{"formula": "BaPbZr2O6", "sg": "I-42m", "xc": "RPBE", "hole mass (harmonic mean over directions) [m_e]": 1.246}
{"formula": "ordered Hf₀.₅Ti₀.₅S₃", "case": "two-dimensional (2D) nanosheet", "xc": "hybrid DFT (HSE06)", "remark": "doubtful", "electron affinity [eV]": 4.83}
{"formula": "orthorhombic CoNi₃Si₈", "sg": "Cmmm, #65", "case": "+1.6% [010] uniaxial strain, lateral dimensions fixed", "xc": "DFT (PBEsol)", "mean distance to the nearest neighbour [Å]": 2.312, "shortest distance from Ni to its first shell of neighbours [Å]": 2.323, "longest distance from Ni to its first shell of neighbours [Å]": 2.351}
{"formula": "TiO₂(B)", "case": "+3% isotropic strain within the (001) plane", "xc": "DFT (LDA)", "lattice constant a [Å]": 12.44, "lattice constant b [Å]": 3.816, "lattice constant c [Å]": 6.362, "density [g/cm³]": 3.683, "mean distance to the nearest neighbour [Å]": 1.861, "shortest distance from Ti to its first shell of neighbours [Å]": 1.757, "measured": "TiO2 (C2/m): a = 12.179, b = 3.741, c = 6.525 Å (powder, diffraction, on the paper's own axes); unstrained TiO2 (TiO2(B), monoclinic, C2/m): density 3.73 g/cm³"}